| Crystal | Space group | System | Theory | Remark | Result | experiment |
|---|---|---|---|---|---|---|
| Fe3Ge | Fm-3m | +0.5% uniaxial strain along [111] | MACE-MPA-0 (machine-learned potential) | - | volume 12.0 Å3/atom | unstrained Fe3Ge (P63/mmc): volume = 12.21 Å³/atom (diffraction) |
| CsF5FrMn | Pmmm, orthorhombic | constrained to the FrRbMnF5 lattice | DFT (r2SCAN) | - | Debye temperature (elastic) 212.9 K | - |
| ZnGa2Se4 (zinc gallium selenide) | Fd-3m, cubic | - | PBEsol+D3(BJ) | - | directional harmonic mean hole mass ⟨1/mh*⟩⁻¹ 0.560 m_0 | - |
| InSb2Sn | P4/mmm, tetragonal | -2% (001) biaxial strain | PBEsol+D3(BJ)-ATM+SOC | doubtful: the k-mesh, or the interpolation on it, may be too coarse | average DOS within approximately ±0.2 eV of the Fermi level 0.459 states/eV per atom; Fermi velocity averaged over the Fermi surface 9.193 10⁵ m/s | - |
| CdMg2O4Zn | P3m1, trigonal | (0001)-plane biaxial strain: +2.4%, cell clamped out of plane | GW (G0W0 from r²SCAN) | - | calculated bandgap energy 2.29 eV | - |
| Cl6GaY | Fm-3m, cubic | - | AM05 | - | calculated bandgap energy 1.96 eV | - |
| FePTa4 | P4/mcc, tetragonal | -1.2% (001) biaxial strain | DFT (r2SCAN) | - | lattice parameter a 6.003 Å; unit cell dimension c 5.128 Å; density 14.57 g/cm^3; average distance from each atom to its closest neighbor 2.544 Å; min. Ta–1NN distance 2.540 Å; maximum first-shell bond length around tantalum 3.279 Å | unstrained FePTa4 (Nb4CoSi type, P4/mcc): a = 6.101, c = 5.006 Å (X-ray diffraction), density = 14.45 g/cm³ (X-ray density, X-ray diffraction) |
| FeNiPt2 | P4/mmm, tetragonal | - | DFT (r2SCAN) | - | net spin moment 1.19 μB per atom | - |
| Al3CoHf2 | Cmmm, orthorhombic | - | PBEsol+SOC | - | average DOS within approximately ±0.2 eV of the Fermi level 0.733 states/eV per atom | - |
| SmTeF | P4/nmm | - | MGGAC | - | average DOS within approximately ±0.2 eV of the Fermi level 2.027 states/eV per atom; degree of spin polarisation around EF 78.48 %; maximum local spin moment 5.187 Bohr magnetons | - |
| KUF6 | R-3 | - | DFT (r2SCAN) | - | formation energy -3.74 eV per atom | KUF6 (C2/m): formation enthalpy = -2715 kJ/mol (298.15 K, solution calorimetry) |
| BrHOSr | P63mc, hexagonal | - | DFT-PBEsol | - | formation energy -2.11 eV per atom | - |
| ZnGa2S2TeSe | P1 | - | DFT (r2SCAN) | - | median ħω of optical transitions 5.540 eV | - |
| C2H9N4O4As | Cc, monoclinic | - | HSE06+D3 | - | avg. NN distance at the As site (4 neighbors) 1.646 Å | - |
| Cs2FN2 | C2/m, monoclinic | - | PET-MAD-S 1.6 (machine-learned potential) | - | lowest Γ-point phonon frequency excluding acoustic modes (imaginary reported as negative) 52.77 1/cm | - |
| Fe2CoPd3 | P2/m | - | optPBE-vdW | - | average DOS within approximately ±0.2 eV of the Fermi level 0.929 states/eV per atom; degree of spin polarisation around EF -70.37 %; maximum local spin moment 2.966 Bohr magnetons | - |
| As2Ga4NP | P3m1, trigonal | pressurized to 2 GPa | DFT (r2SCAN) | - | average DOS within approximately ±0.2 eV of the Fermi level 0.053 states/eV per atom | - |
| Li3Sn | Fm-3m, cubic | - | PET-OMat-S (machine-learned potential) | - | formation energy -0.40 eV per atom | - |
| low cristobalite (silica) | - | - | rigid-ion Morse (force field) | - | volume 13.3 Å3/atom | volume = 14.11 Å³/atom (10 K, diffraction) |
| Ba3Pd4SrTe4 | C2, monoclinic | +0.75% (010) biaxial strain | DFT (r2SCAN) | - | conduction-band effective mass 0.18 m_0 | - |
| NiO (nickel oxide) | I4/m, tetragonal | constrained to the ZnO lattice | PBEsol+DMFT | - | highest long-lived on-site d-electron moment in the paramagnetic (PM) phase 1.913 Bohr magnetons; maximum short-time (τ = 0) d-shell moment 1.938 Bohr magnetons | - |
| Cu2GaInO4 | P-3m1, trigonal | - | SevenNet-l3i5 (machine-learned potential) | - | elastic constant C44 26.79 GPa; Poisson's ratio from the Hill-averaged bulk and shear moduli 0.360; polycrystalline P-wave velocity 5.689 km/s; polycrystalline transverse sound velocity 2.662 km/s; Debye temperature (elastic) 382.0 K | - |
| O4Te3U4 | I4/mmm, tetragonal | +1.5% axial strain in the [001] direction | DFT (r2SCAN) | - | maximum local spin moment 2.516 Bohr magnetons | - |
| C7H3IN4 | P21, monoclinic | pressurized to 1.5 GPa | r²SCAN+D3(BJ) | - | maximum first-shell bond length around hydrogen 1.081 Å; relative volume variation -8.625 % | - |